Simulation summary

* ErOCl (R3̄m, rhombohedral): r²SCAN+rVV10 formation energy -3.57 eV/atom; vs measured: formation enthalpy -1003 kJ/mol (powder, 298 K, oxide melt drop solution calorimetry)
* YNi3Al2 (P6/mmm): r²SCAN formation energy -0.61 eV/atom